{"compound": "AgNiLaSi₂", "space_group": "P4/nmm", "system": "neutral vacant nickel site, 30-atom cell", "method": "N12", "density of states N(E) averaged over approximately EF ± 0.4 eV [states/eV per atom]": 0.455}
{"compound": "Sn₂TaSe₆", "space_group": "C2/m", "method": "DFT-r2SCAN", "density of states N(E) averaged over approximately EF ± 0.2 eV [states/eV per atom]": 0.195}
{"compound": "Zn₂Cd₃MgO₆", "space_group": "Cm", "method": "r²SCAN0", "theoretical largest gap near EF [eV]": 2.824, "theoretical energy separation between the highest filled and lowest empty states [eV]": 2.824}
{"compound": "(112̄0) CuSrBaGe surface", "space_group": "R3m", "system": "4.3 Å film", "method": "EV93", "density of states N(E) averaged over approximately EF ± 0.2 eV [states/eV per atom]": 0.675}
{"compound": "W₂InScO₈", "space_group": "P3̄m1", "method": "DFT-PBEsol", "onset energy of strong light absorption (abs. coeff. 10/μm) [eV]": 4.096, "R(589 nm) [%]": 13.92, "refractive index at a wavelength of 589 nm": 2.190, "extinction coefficient at 589 nm": 0.000, "refractive index at a wavelength of 193 nm": 1.842, "extinction coefficient at 193 nm": 1.274}
{"compound": "HfTi3Cr2Si4", "space_group": "Amm2", "method": "optB86b-vdW", "remark": "doubtful: it includes the strain energy of another functional's geometry", "excess enthalpy over a mechanical mixture of P4/mbm Hf₂CrSi₂ and P4/mbm Ti₂CrSi₂ [meV per atom]": 10.10}
{"compound": "Mo₈WNb₃", "space_group": "Immm", "method": "MACE-MPA-0 (machine-learned potential)", "incompressibility [GPa]": 301}
{"compound": "(101̄1) LaMg₈Sb₆ surface", "space_group": "R3̄", "system": "13.3 Å film", "method": "DFT-HSE06", "WF [eV]": 3.84}
{"compound": "(010) Ge₅Si₃C₂ surface", "space_group": "Imm2", "system": "3.6 Å film", "method": "DFT-r2SCAN", "theoretical band gap Eg [eV]": 0.00}
{"compound": "(112̄0) Zn₂CuAg surface", "space_group": "R3̄m", "system": "8.2 Å film", "method": "vdW-DF-C09", "remark": "doubtful: it includes the strain energy of another functional's geometry", "E_surf [J m⁻²]": 1.68}
{"compound": "(100) Al₅Ga₂N₇ surface", "space_group": "C2/m", "system": "9.1 Å film", "method": "HSE12s", "remark": "doubtful: the cells may differ in a second way, such as a distortion that only some of them made, so their differences needn't come from the stated change", "theoretical band gap Eg [eV]": 3.20}
{"compound": "(001) ullmannite-type IrSbS surface", "system": "6.0 Å film", "method": "DFT-PBEsol", "electron affinity χ [eV]": 4.53}
{"compound": "(110) NbTi₂Mg surface", "space_group": "P4/mmm", "system": "4.7 Å film", "method": "DFT-HSE06", "theoretical band gap Eg [eV]": 0.00}
{"compound": "Co (cobalt)", "space_group": "Fm3̄m", "method": "DFT-r2SCAN", "density of states N(E) averaged over approximately EF ± 0.4 eV [states/eV per atom]": 0.742, "spin polarization near EF [%]": -66.08, "highest spin magnetic moment among all atomic sites [Bohr magnetons]": 1.874, "experiment": "Co (cubic close-packed (fcc), nanocrystalline, Fm-3m): ordered moment 1.8 μB (film, 21.6 nm, for Co, 300 K, SQUID magnetometry)"}
{"compound": "(110) AlPtLi₂ surface", "space_group": "F4̄3m", "system": "12.7 Å film", "method": "DFT-HSE06", "theoretical band gap Eg [eV]": 0.00}
{"compound": "Nb₂TiAs", "space_group": "I4̄", "method": "DFT-PBEsol", "remark": "without LO-TO splitting", "maximum zone-center phonon frequency (no LO-TO splitting) [cm⁻¹]": 300}
{"compound": "Ga₃Y₂LaN₆", "space_group": "C2", "method": "PET-OMAD-S (machine-learned potential)", "arithmetic mean of the Voigt and Reuss shear moduli [GPa]": 48.96, "E_Hill [GPa]": 131.4, "highest Γ-point phonon frequency of the simulation cell [cm⁻¹]": 721.2, "excess enthalpy over a mechanical mixture of P3121 LaGaN₂ and P3121 YGaN₂ [meV per atom]": -7.507, "Poisson's ratio (Voigt–Reuss–Hill average)": 0.342, "aggregate compressional wave velocity VP [km s⁻¹]": 5.835}
{"compound": "CuPd₆Fe₂", "space_group": "Fmmm", "method": "DFT-r2SCAN", "density of states N(E) averaged over approximately EF ± 0.2 eV [states/eV per atom]": 0.533, "spin polarization near EF [%]": -55.39, "arithmetic mean of the Voigt and Reuss shear moduli [GPa]": 56.07, "E_Hill [GPa]": 152.1, "highest spin magnetic moment among all atomic sites [Bohr magnetons]": 3.531, "Poisson's ratio (Voigt–Reuss–Hill average)": 0.356}
{"compound": "InGaTe2", "system": "Ni substituting for In in a sheet, 1 in 9", "method": "HISS", "remark": "doubtful", "total spin moment ms of the cell [Bohr magnetons]": 3}
{"compound": "As₃Se₂", "space_group": "R3̄m", "system": "lead substituting for arsenic (3-fold site), 1 in 21", "method": "PET-MAD-S 1.6 (machine-learned potential)", "remark": "doubtful: it includes the strain energy of another functional's geometry", "ΔE_sub [eV]": -1.09}
{"compound": "(112̄0) Th₂N₂Se surface", "space_group": "P3̄m1", "system": "4.0 Å film", "method": "DFT-HSE06", "valence band maximum below the vacuum level [eV]": 4.62}
{"compound": "Al3In3P2As3Sb", "space_group": "Pmm2", "method": "DFT-r2SCAN", "aggregate compressional wave velocity VP [km s⁻¹]": 5.044, "polycrystalline transverse sound velocity [km s⁻¹]": 2.827, "Debye temperature from elastic constants [K]": 317.9}
{"compound": "scheelite-type neodymium arsenate", "method": "DFT-HSE06", "highest spin magnetic moment among all atomic sites [Bohr magnetons]": 2.910}
{"compound": "Al₂Ti₃Hf", "space_group": "P3̄m1", "method": "r²SCAN+SOC", "density of states N(E) averaged over approximately EF ± 0.4 eV [states/eV per atom]": 0.925}